Computed values

crystal & space group & system & measured & theory & remark & result \\
\hline
MoN$_{2}$Ru & No. 166 & external pressure of 8 GPa & - & PBEsol & - & density of states within about 0.2 eV of the Fermi energy 0.652 states/eV per atom; mean magnitude of the group velocity on the Fermi surface 4.878 10⁵ m/s \\
MnMoP$_{2}$ & No. 164 & - & - & PBE & - & density of states within about 0.2 eV of the Fermi energy 0.473 states/eV per atom; mean magnitude of the group velocity on the Fermi surface 3.984 10⁵ m/s; spin polarization around the Fermi energy -1.43 %; largest local magnetic moment (spin contribution) 1.544 μB \\
Co$_{2}$MnPt & No. 99 & - & - & LDA & - & density of states within about 0.2 eV of the Fermi energy 1.358 states/eV per atom; spin polarization around the Fermi energy -16.46 %; largest local magnetic moment (spin contribution) 2.825 μB \\
Heusler ScPd2In & Fm-3m & - & - & PBEsol & - & density of states within about 0.2 eV of the Fermi energy 0.508 states/eV per atom; mean magnitude of the group velocity on the Fermi surface 6.428 10⁵ m/s \\
CuO$_{2}$Ti & No. 160 & - & - & r2SCAN & - & density of states within about 0.2 eV of the Fermi energy 0.494 states/eV per atom; mean magnitude of the group velocity on the Fermi surface 3.031 10⁵ m/s \\
In3Sb & Pmm2 & -3.6% biaxial strain in the (100) plane, other dimensions held & - & LDA & doubtful & density of states within about 0.2 eV of the Fermi energy 0.480 states/eV per atom; mean magnitude of the group velocity on the Fermi surface 8.446 10⁵ m/s; elastic strain energy 27.49 meV atom⁻¹ \\
WTiO4 & Cmmm & +3.6% uniaxial strain along [100], other dimensions held & - & LDA & - & density of states within about 0.2 eV of the Fermi energy 0.598 states/eV per atom; elastic strain energy 25.72 meV atom⁻¹; uniaxial tensile stress (negative in compression) 20.92 GPa \\
AlCu & No. 166 & - & - & PBE & - & density of states within about 0.2 eV of the Fermi energy 0.328 states/eV per atom; mean magnitude of the group velocity on the Fermi surface 9.174 10⁵ m/s \\
NiSi (nickel monosilicide) & No. 194 & starting model isostructural with NiAs & NiSi (Pnma): Young's modulus = 132 GPa (average in polycrystalline thin film) & BLYP & - & density of states within about 0.2 eV of the Fermi energy 0.473 states/eV per atom; mean magnitude of the group velocity on the Fermi surface 6.788 10⁵ m/s; Voigt–Reuss–Hill shear modulus 46.09 GPa; VRH Young's modulus 125.1 GPa; energy per atom referenced to the P213 structure -120.3 meV atom⁻¹; polycrystalline Poisson's ratio ν (Hill average) 0.357 \\
alpha-titanium & No. 194 & external pressure of 2 GPa & - & PBE & - & density of states within about 0.2 eV of the Fermi energy 1.073 states/eV per atom; mean magnitude of the group velocity on the Fermi surface 2.748 10⁵ m/s; enthalpy relative to the P6/mmm phase 8.86 meV atom⁻¹ \\
CoRu & No. 65 & - & - & r2SCAN & - & density of states within about 0.2 eV of the Fermi energy 1.022 states/eV per atom; mean magnitude of the group velocity on the Fermi surface 4.704 10⁵ m/s; spin polarization around the Fermi energy -23.84 %; largest local magnetic moment (spin contribution) 2.070 μB \\
face-centered cubic iridium & - & - & shear modulus = 210 GPa (fcc, 298 K, annealed), Young's modulus = 528 GPa (fcc), C11 = 600 GPa (single crystal, 294 K), C12 = 242 GPa (single crystal, 300 K) & PBEsol & - & density of states within about 0.2 eV of the Fermi energy 0.895 states/eV per atom; mean magnitude of the group velocity on the Fermi surface 8.039 10⁵ m/s; Voigt–Reuss–Hill shear modulus 241.0 GPa; VRH Young's modulus 599.9 GPa; elastic constant C$_{11}$ 649.2 GPa; elastic constant C$_{12}$ 262.4 GPa \\
AlCuRu$_{2}$ & No. 31 & - & - & r2SCAN & - & density of states within about 0.2 eV of the Fermi energy 0.860 states/eV per atom \\
MoTi & No. 65 & - & - & PBE & - & density of states within about 0.2 eV of the Fermi energy 1.219 states/eV per atom; mean magnitude of the group velocity on the Fermi surface 4.375 10⁵ m/s \\
Co$_{2}$Si$_{2}$Zr & No. 139 & (001) plane strained biaxially by -1% & - & PBE & - & density of states within about 0.2 eV of the Fermi energy 0.489 states/eV per atom; elastic strain energy 3.008 meV atom⁻¹; direction-averaged in-plane stress σ$_{ip}$ (positive for tension) -3.583 GPa \\
Hf$_{2}$Se$_{4}$Te$_{2}$Ti & No. 156 & (0001) plane strained biaxially by +2.4% & - & rev-vdW-DF2 & doubtful & density of states within about 0.2 eV of the Fermi energy 0.169 states/eV per atom \\